Simulation summary

[MS2] zinc-blende InP [F-43m]: G_iso = 32.5 GPa, E_iso = 84.1 GPa, isotropic transverse contraction ratio = 0.293, single-crystal elastic constant C11 = 96.1 GPa, single-crystal elastic constant C12 = 53.3 GPa, single-crystal elastic constant C13 = 53.3 GPa [lab value: shear modulus 33 GPa, Young's modulus 95 GPa (polycrystal), Poisson's ratio 0.292 (isotropic average of measured elastic constants), C11 102.2 GPa (zinc blende, 300 K), C12 57.6 GPa (cubic ZnS structure)]
[B3LYP] Ti2InC MAX phase: single-crystal elastic constant C33 = 251 GPa, single-crystal elastic constant C44 = 83.0 GPa, single-crystal elastic constant C66 = 113 GPa
[revPBE+D3] TmFeO3 [Pnma]: a-axis length = 5.596 angstrom, lattice parameter b = 7.560 angstrom, cell parameter along the c axis = 5.193 angstrom [lab value: a = 5.576, b = 7.584, c = 5.251 Å (diffraction, on the paper's own axes)]
[PBEsol] 2H-molybdenum diselenide [P63/mmc]: a-axis length = 3.270 angstrom [lab value: a = 3.288 Å (2H)]
[HSE06] CsBi3Se5 [Pnma], on the r2SCAN+rVV10 structure: calculated band gap E_g = 1.5 eV
[PBE0] Ag6Mo10O33 [P-1] (remark: it relaxed far from the starting structure): a-axis length = 7.508 angstrom, lattice parameter b = 9.000 angstrom, cell parameter along the c axis = 11.542 angstrom, lattice angle α = 75.23 degrees, interaxial angle β = 76.08 degrees, lattice angle γ = 71.74 degrees
[r²SCAN+D3] rock-salt europium telluride: calculated band gap E_g = 0.0 eV [lab value: optical gap 2.0 eV (NaCl structure, 300 K, absorption edge, optical absorption)]
[r²SCANh] Ag2CrO4 (silver chromate) [Pnma]: a-axis length = 10.069 angstrom, lattice parameter b = 6.947 angstrom, cell parameter along the c axis = 5.518 angstrom [lab value: a = 10.065, b = 7.013, c = 5.538 Å (powder X-ray diffraction, on the paper's own axes)]